First-principles data

| Compound | Symmetry | measured | Theory | Volume per atom [A^3/atom] |
|---|---|---|---|---|
| Ra2BiNbO6 | Cm | - | HSE06 | 17 |
| LiReO2F4 | P-42_1m, #113 | - | r2SCAN+rVV10 | 12 |
| Cs2In3 intermetallic | I4/mmm, #139 | Cs2In3 (I-4m2): volume 39.42 Å³/atom (diffraction) | r2SCAN | 41 |
| barium cadmium sulfide BaCdS2 | R-3m, #166 | BaCdS2 (Pnma): volume 26.38 Å³/atom (diffraction) | r2SCAN | 26 |
| BaAgO2Br | Fmmm, #69 | - | r2SCAN+rVV10 | 21 |
| cesium nickel gold oxide Cs2NiAuO4 | P-1, #2 | - | r2SCAN+U | 23 |
| lead titanium rhenium oxide Pb2TiReO6 | P-1, #2 | - | HSE06 | 12 |
| NSCl | Immm | - | r2SCAN+rVV10 | 24 |